Computed values

| compound | symmetry | case | method | remark | result | expt. |
|---|---|---|---|---|---|---|
| HfSn2O6 | Pnnm | - | PBEsol | - | magnetization M 0.00 μB/atom | - |
| Pd21Mn11 | #123 | - | r²SCAN | - | average energy of a set of vacancies 1.22 eV | - |
| WHf2O6 | #12 | (10-1) slab | r2SCAN+U+rVV10 | - | γ_surf 1.42 J m⁻² | - |
| SnAl2Te | #122 | (110) slab | r²SCAN | on (110), nearest to Al and Sn | Ea(H2(g) dissociative adsorption, r2SCAN) 0.579 eV; r2SCAN dissociative adsorption energy of H2 (adjacent fragments) -0.69 eV; ETS(H2 dissociation, r²SCAN) 0.58 eV | - |
| Al3NiEr3Ge2 | #189 | - | r²SCAN | - | average energy of a set of vacancies 1.43 eV | - |
| Y2Se5O13 | P-1 | - | r2SCAN+rVV10 | - | ΔEf -1.69 eV/atom | - |
| BeHgGe2P4 | I-4 | (100) surface | r²SCAN | - | γ_surf 0.68 J m⁻² | - |
| MoErC2 | #62 | - | r²SCAN | - | ΔEf -0.41 eV/atom | - |
| Ga2Cu3Ca | #191 | (11-21) slab | r2SCAN+rVV10 | - | vacuum work function 3.86 eV | - |
| Sr2SiS4 | P21/m | - | HSE06 | - | calculated Eg^dir 4.11 eV; calculated E_gap with SO coupling 3.95 eV | band gap 4.35 eV (monoclinic P21/m, powder, diffuse reflectance), optical gap 4.35 eV (roughly, the onset of absorption, at an unstated temperature, by diffuse reflectance, on a powder) |
| WC-type ZrTe | - | (21-31) slab | r²SCAN | - | meta-GGA (r2SCAN) adsorption energy for *H -0.95 eV | - |
| Sn7Be16MnGe8As32 | #81 | - | r²SCAN | - | magnetization M 0.00 μB/atom | - |